r²SCAN run on Na2SnSb2 in I-42d finished: enthalpy of formation = -0.3 eV per atom
r²SCAN run on CaPd2Zn2 in I4/mmm, no. 139 finished: enthalpy of formation = -0.6 eV per atom
r²SCAN run on Mg3GaH in Pm-3m finished: enthalpy of formation = 0.0 eV per atom
r²SCAN run on La4Mg2Be3Si5 in Amm2, no. 38 finished: enthalpy of formation = -0.6 eV per atom
r2SCAN+rVV10 run on Lu4PbC2Sb in P63/mmc finished: enthalpy of formation = -0.8 eV per atom
r²SCAN run on ZrNiSb in Pnma finished: enthalpy of formation = -0.7 eV per atom
r2SCAN+U run on cubic cobalt monoxide in Fm-3m, no. 225 finished: enthalpy of formation = -1.2 eV per atom; vs experimental value: formation enthalpy -237.9 kJ/mol
PBE0 run on CsWO2(AsO4) in Fddd, no. 70 finished: enthalpy of formation = -1.8 eV per atom
GGA-PBE run on LiTi2H5 in P3m1, no. 156 finished: enthalpy of formation = -0.4 eV per atom
r²SCAN run on RaBa3 in Pm-3m, no. 221 finished: enthalpy of formation = 0.0 eV per atom
r²SCAN run on LiZn2AlTe4 in I-4, no. 82 finished: enthalpy of formation = -0.7 eV per atom
r²SCAN run on Mg2Ni3P in R-3m finished: enthalpy of formation = -0.5 eV per atom